crystal & symmetry & system & theory & result & measured \\
\hline
Sn2SbBr & P-6m2 & - & PET-OMAD-S (machine-learned potential) & stiffness matrix element C44 15.98 GPa; Poisson's ratio (Hill) 0.375; longitudinal sound speed in the polycrystalline material 2.907 km/s; transverse acoustic velocity v$_T$ in polycrystalline form 1.302 km/s; Debye temperature (elastic) 139.4 K & - \\
ordered Ge$_{0.5}$Si$_{0.5}$O$_2$ & Cmmm & -0.75% biaxial strain in the (001) plane & mBJ & calculated E$_g$ (direct) 4.370 eV & - \\
WMoS4 & P-6m2 & - & HSEsol & calculated E$_{gap}$ 1.33 eV & WMoS4 (alloy, P63/mmc): band gap = 1.4 eV (photoluminescence at ambient conditions) \\
Sc$_{10}$FeSnGe$_6$ & P-31m & - & DFT (PBE) & largest on-site spin moment 2.090 Bohr magnetons & - \\
CoNi$_3$O$_4$ & P2/m & +0.75% uniaxial strain along [100] & DFT (PBEsol) & magnetization M 0.12 μB/atom & - \\
CoNi$_3$SiV$_3$ & Pm & - & DFT (PBEsol) & theoretical density 7.559 g/cm³; nearest-neighbor distance averaged over all atoms 2.378 Å; unit-cell edge length a 4.561 Å; length of lattice vector b 4.027 Å; unit-cell edge length c 4.978 Å; conventional unit-cell parameter β 91.90 ° & - \\
ZnTe & R3m & - & RPBE & enthalpy of formation -0.39 eV per atom & ZnTe (F-43m): formation enthalpy = -120 kJ/mol (298 K, thermochemical tables) \\
Ni$_7$Al$_2$Ge$_2$ & P-6m2 & -2.25% biaxial strain in the (0001) plane, other dimensions held & DFT (PBE) & calculated E$_{gap}$ 0.00 eV & - \\